Simulation summary

cubic barium stannate [Pm-3m] by rigid-ion Morse (force field) => B0 154 GPa [expt.: bulk modulus 146 GPa (cubic, ceramic)]
Hf2GeSiO8 [I-4], +3% strain applied along the [100] axis by GGA-PBEsol (remark: doubtful: the k-points may have missed a band edge, or a crossing of bands) => effective mass of electrons 1.22 m_e
VMoGeSi3 [Amm2] by r²SCAN => average DOS within approximately ±0.2 eV of the Fermi level 0.345 states/eV per atom
aluminium oxychloride (AlOCl) [Pmmn] by r2SCAN+rVV10 (remark: without LO-TO splitting) => maximum zone-center phonon frequency (no LO-TO splitting) 827 cm⁻¹
CuGeO2 [P4/nmm] by GGA-PBE => cell length a 3.785 Å, length of lattice vector c 8.162 Å, density 4.776 g cm⁻³, mean nearest-neighbor separation 2.045 Å, d_min(Cu–first shell) 1.965 Å, first-shell Cu bond distance (max.) 1.965 Å
ordered Ga0.5Al0.5N [P3m1] by GGA-PBEsol => effective mass of electrons 0.24 m_e
WMo7N8 [Cm] by GGA-PBE => average DOS within approximately ±0.4 eV of the Fermi level 0.407 states/eV per atom
silver aluminum indium telluride (Ag2AlInTe4) [I-4], (001) biaxial strain, ε = -1.6% by r²SCAN => cell length a 6.339 Å, length of lattice vector c 12.74 Å, density 5.632 g cm⁻³, mean nearest-neighbor separation 2.691 Å, d_min(Al–first shell) 2.631 Å, first-shell Al bond distance (max.) 2.631 Å
Ga2SeS, sheet by revPBE+D3(BJ) (remark: without LO-TO splitting) => maximum zone-center phonon frequency (no LO-TO splitting) 342 cm⁻¹
SZO (SrZrO3) [Imma], (001) biaxial strain, ε = -2.4% by HSE06@PBE => calculated smallest direct gap 5.492 eV
InSc2BN4 [Cm], (010) biaxial strain, ε = +0.75% by GGA-PBEsol (remark: doubtful) => hole effective mass (harmonic mean over directions) 1.169 m_e
NbMoN2 [P-6m2], +1% biaxial strain in the (0001) plane by PW91 => average DOS within approximately ±0.2 eV of the Fermi level 0.477 states/eV per atom, avg. Fermi velocity vF 3.731 10⁵ m/s, strain energy Es 4.250 meV atom⁻¹, average in-plane stress (σxx + σyy)/2 (tensile > 0) 6.474 GPa
iridium platinum nickel silicide (IrPtNi2Si4) [Pm], (100) biaxial strain, ε = -1% by GGA-PBE => cell length a 5.388 Å, b 3.459 Å, length of lattice vector c 5.816 Å, density 9.451 g cm⁻³, mean nearest-neighbor separation 2.357 Å, d_min(Ir–first shell) 2.336 Å
calcium zirconate (CaZrO3) [Pm-3m], using the CaTiO3 cell parameters by LDA (VWN) (remark: doubtful) => hole effective mass (harmonic mean over directions) 0.566 m_e
LiBH8O7 [P-1] by PBE+D3(BJ) => effective mass of electrons 2.36 m_e
molybdenum (Mo) by rev-vdW-DF2 => volume 15.8 Å^3/atom [expt.: volume 15.58 Å³/atom (diffraction)]